With HISS, we obtain for a two-dimensional structure of orthorhombic MoSeTe [Imm2] (1L nanosheet) a calculated band gap of 1.65 eV. With HSE06, we obtain for a (100) film of TiWCu (about 8 Å thick (on the ordered crystal's own axes)) a calculated band gap of 0.00 eV. Calculations on a (001) slab of tetragonal Ba4In2O [I4_1/amd] (t_film = 7.6 Å) with HSE06 yield a calculated band gap of 0.00 eV. With HISS, we obtain for the (101) surface of Zr2N2O [I4/mmm] (7.5 Å film) a calculated band gap of 4.01 eV. With TASK, we obtain for a (110) slab of tetragonal BeGeAs2 [I-42d] (t_film = 11.4 Å) a calculated band gap of 0.77 eV. With HSE06, we obtain for a (110) slab of tetragonal Ni5Cu [P4/mmm] (t_film = 3.5 Å) a calculated band gap of 0.00 eV. Calculations on rhombohedral CaZnCdTeO6 [R3] with AM05 yield a calculated band gap of 1.79 eV. Calculations on monoclinic NiC2N2SeS [Cm] with HSEsol yield a calculated band gap of 2.13 eV. With HSE06, we obtain for a (10-10) slab of trigonal Fr2ThI6 [P-3m1] (t_film = 21.8 Å) a calculated band gap of 4.14 eV. Calculations on tetragonal NbGa [I4_1/amd] with BLYP yield a calculated band gap of 0.00 eV. With PBEsol+D3(BJ), we obtain for a (010) slab of imiterite Ag2HgS2 (t_film = 15.7 Å) a calculated band gap of 0.74 eV. Experiment gives ZnTe (P63mc) a band gap of 2.3 eV (nanostructure, micro-photoluminescence of single nanowires at room temperature). With DD-r2SCANH, we obtain for wurtzite ZnTe a calculated band gap of 2.40 eV. With HSE06, we obtain for orthorhombic InPd4Bi3 [Imm2] a calculated band gap of 0.00 eV. With HISS, we obtain for a (11-20) slab of trigonal AgCuAl4 [P3m1] (t_film = 8.5 Å) a calculated band gap of 0.00 eV. Calculations on tetragonal SrReSi [P4/nmm] with HSE06 yield a calculated band gap of 0.00 eV. With r²SCAN, we obtain for a (11-20) slab of rhombohedral Ti2ZrMoC4 [R3m] (t_film = 4.7 Å) a calculated band gap of 0.00 eV.